Computed values

Calculations on MgNa2SiO4 [Pc] with DFT-PBE yield a volume of 13 Å³/atom. Experimentally, MgNa2SiO4 (Pc) has a volume of 12.65 Å³/atom (diffraction).

Calculations on KF3 [R-3m] with GW (G₀W₀@r2SCAN) yield a computed band gap of 7.4 eV.

With r2SCAN+rVV10, we obtain for vacancy-ordered double perovskite PtCs2Br6 [Fm-3m] a magnetic moment of 0.0 μB/atom.

Calculations on NaAgI2 [I41/amd] with DFT-HSE06 yield a computed least direct gap of 3.85 eV.

Calculations on NiCsI3 [Pm-3m] with r2SCAN+rVV10 fit to orders, mean field yield a mean-field Néel temperature by the fit to orders of 879 K.

Calculations on FeTiSiO5 [Cc] with DFT-PBEsol yield a density of 3.88 g/cm³.

Calculations on CaC2 [C2/m] with DFT-HSE06 yield a computed least direct gap of 4.24 eV.

With r2SCAN+rVV10, we obtain for Sr(OH)Cl·H2O [Cm] a density of 2.62 g/cm³, an energy above competing phases of 29 meV/atom and a cohesive energy of 4.09 eV/atom.

Calculations on Ta4PtB4 [Pmmn] with DFT-PBE yield a volume of 12 Å³/atom.

Calculations on RuPaSbAs [P4/nmm] with DFT-r2SCAN yield a formation energy of -0.7 eV/atom.

With DFT-r2SCAN, we obtain for Ga2BeS4 [I-4] an electron effective mass of 0.51 m_e.

Calculations on CrBaO3 [P4/mbm] with r2SCAN+U yield a volume of 12 Å³/atom.

With r2SCAN+U+rVV10, we obtain for Mg2Mn2AsCl5 [P-3m1] a magnetic moment of 0.0 μB/atom.

With DFT-HSE06, we obtain for Ga2CaP2 [P63/mmc] a magnetic moment of 0.0 μB/atom.

With DFT-HSE06, we obtain for CHBr3 [P-3] a computed least direct gap of 4.83 eV.

Calculations on CoMg2H5 [P4/nmm] with DFT-HSE06 yield a computed band gap of 1.3 eV. Experimentally, it has a band gap of 2.0 eV (empty Mg p-states to valence band edge, X-ray absorption and emission).

With DFT-PBE, we obtain for CrCa3N4 [Pmn21] a density of 3.01 g/cm³, an energy above competing phases of 3 meV/atom and a cohesive energy of 4.79 eV/atom.

Calculations on Mg3MnO4 [Pmn21] with r2SCAN+rVV10 yield a largest atomic moment of 3.97 μB, a magnetisation of 0.00 T and a lead of parallel spins over the best other order of -1 meV per magnetic atom.

Calculations on K3Se2 [P-6] with DFT-HSE06 yield a magnetic moment of 0.0 μB/atom.

With DFT-r2SCAN, we obtain for CoNiPr2O6 [R-3] a density of 7.36 g/cm³ and an energy above competing phases of -9 meV/atom.

With DFT-PBE, we obtain for Eu3SiO [Pnma] a largest atomic moment of 6.60 μB, a magnetisation of 2.07 T, a size of the spin polarisation at Fermi level of 100 % and a lead of parallel spins over the best other order of 50 meV per magnetic atom.

Calculations on NbCr2ScS6 [R-3] with r2SCAN+rVV10 yield a volume of 19 Å³/atom.

Calculations on kaolinite (Al2Si2O9H4) with r2SCAN+rVV10 yield a computed band gap of 5.8 eV.

With DFT-r2SCAN, we obtain for Ga2Co15Ce2 [R-3m] a magnetic moment of 1.2 μB/atom.